Computed values

tetragonal Ag2ZnCl4 [I-42m] / HSEsol / theoretical smallest direct gap 3.76 eV / ρ 3.70 g cm⁻³ / energy relative to the most stable decomposition products 1 meV per atom
rhombohedral La2ScAlO6 [R-3] / r²SCAN / theoretical smallest direct gap 4.90 eV
triclinic Rb2AsTe2 [P-1] / HSE / theoretical smallest direct gap 2.32 eV
trigonal Li2V5F12 [P-3] / r2SCAN+rVV10 / theoretical smallest direct gap 2.56 eV
Sr2ZrO4 [Cmce] / HSE / theoretical smallest direct gap 5.07 eV
tetragonal Sr2MnWO6 [I4/m] / r2SCAN+U / theoretical smallest direct gap 2.03 eV
trigonal Ac2NiCoO6 [P-3m1] / r2SCAN+U / theoretical smallest direct gap 0.62 eV
spinel MnCr2S4 [Fd-3m] / HSE / theoretical smallest direct gap 2.52 eV / ρ 3.65 g cm⁻³
LuSF [P4/nmm] / HSE / theoretical smallest direct gap 2.35 eV
tetragonal strontium tantalum oxynitride [P4/mbm] / r²SCAN / theoretical smallest direct gap 0.97 eV; vs expt.: SrTaO2N (I4/mcm): band gap = 2.1 eV
LiMgP [P4/nmm] / LAK / theoretical smallest direct gap 2.62 eV
monoclinic Tl2HgO2 [C2/m] / HSE / theoretical smallest direct gap 2.39 eV
rhombohedral Cs2NaAu3Bi2 [R3m] / r2SCAN+rVV10 / theoretical smallest direct gap 1.19 eV
tetragonal zinc nitride fluoride [I4_1/amd] / HSE / theoretical smallest direct gap 1.87 eV
orthorhombic MgVO3 [Cmcm] / r²SCAN / theoretical smallest direct gap 1.46 eV
CrTaV2O6 [R3] / r2SCAN+U / theoretical smallest direct gap 1.18 eV
rhombohedral calcium metagermanate [R-3c] / HSE / theoretical smallest direct gap 3.83 eV
rhombohedral Bi2Te2Se [R-3m] / HSE06+D3 / theoretical smallest direct gap 0.38 eV / theoretical Eg^SOC 0.35 eV / ρ 8.18 g cm⁻³ / energy relative to the most stable decomposition products -12 meV per atom; vs expt.: band gap = 0.3 eV (kawazulite, rhombohedral tetradymite-type, single crystal, 295 K, infrared reflectance with Kramers-Kronig analysis), band gap = 0.26 eV (tetradymite, rhombohedral, powder, 300 K, diffuse reflectance FT-IR), density = 8.08 g/cm³ (kawazulite, calculated from X-ray cell)
cubic Pb6SiO8 [F-43m] / HSE / theoretical smallest direct gap 3.41 eV
rhombohedral NaSbBr6 [R-3] / r²SCAN / theoretical smallest direct gap 1.35 eV
rhombohedral Rb2Mn3F12 [R-3m] / r2SCAN+U / theoretical smallest direct gap 1.79 eV
LiBiS2 [I41/amd] / HSE06+D3 / theoretical smallest direct gap 1.12 eV / ρ 5.75 g cm⁻³ / energy relative to the most stable decomposition products 12 meV per atom
tetragonal LiCu2AsSe4 [I-4] / HSE / theoretical smallest direct gap 0.76 eV
cubic Tl2GeBr6 [Fm-3m] / HSE06+D3 / theoretical smallest direct gap 1.57 eV / ρ 5.97 g cm⁻³ / energy relative to the most stable decomposition products 17 meV per atom